First-principles data

At the DFT-PBEsol level, rock-salt ScP (remark: without LO-TO splitting) shows a highest Γ-point phonon frequency of 322 cm⁻¹. At the PET-MAD-S 1.6 (machine-learned potential) level, SrLaPdIn (space group F4̄3m) (remark: without LO-TO splitting) shows a highest Γ-point phonon frequency of 131 cm⁻¹. According to PET-MAD-S 1.6+D3(BJ) (machine-learned potential), white P (space group P1̄) (at 1.5 gigapascals) (remark: without LO-TO splitting) has a highest Γ-point phonon frequency of 625 cm⁻¹. Measurements on P (orthorhombic A17 black phosphorus, Cmce) at ambient pressure find a highest zone-centre phonon of 467 cm⁻¹ (Raman). According to DFT-HSE06, Cs3SeO4H (space group P-43m) (on the lattice of Cs3SO4H) (remark: without LO-TO splitting) has a highest Γ-point phonon frequency of 882 cm⁻¹. According to MACE-MPA-0 (machine-learned potential), Mg₂BN₂I (space group C2/c) (remark: without LO-TO splitting) has a highest Γ-point phonon frequency of 1625 cm⁻¹. At the vdW-DF2 level, delafossite PdCoO₂ (remark: without LO-TO splitting) shows a highest Γ-point phonon frequency of 627 cm⁻¹. In experiments on it, the highest zone-centre phonon is 730 cm⁻¹ (delafossite, single crystal). At the DFT-HSE06 level, half-Heusler HfPtGe (+2.4% [001] uniaxial strain) (remark: without LO-TO splitting) shows a highest Γ-point phonon frequency of 187 cm⁻¹. At the DFT-r2SCAN level, MnCo2Al (space group Fm-3m) (+1.6% biaxial strain in the (001) plane) (remark: without LO-TO splitting) shows a highest Γ-point phonon frequency of 354 cm⁻¹. At the DFT-PBEsol level, Ge₄SnSSe₄ (space group R3m) (+1.5% [11̄00] uniaxial strain) (remark: without LO-TO splitting) shows a highest Γ-point phonon frequency of 229 cm⁻¹. According to PET-OMat-S (machine-learned potential), Y₂Pt₃NiAl₂ (space group P3m1) (remark: without LO-TO splitting) has a highest Γ-point phonon frequency of 303 cm⁻¹. At the PET-OMat-S (machine-learned potential) level, NbWRu₆Si₄ (space group I4/mmm) (at 6 gigapascals) (remark: without LO-TO splitting) shows a highest Γ-point phonon frequency of 415 cm⁻¹. According to MACE-MPA-0 (machine-learned potential), hexagonal Mn₃Ge (-2.25% [0001] uniaxial strain) (remark: without LO-TO splitting) has a highest Γ-point phonon frequency of 228 cm⁻¹.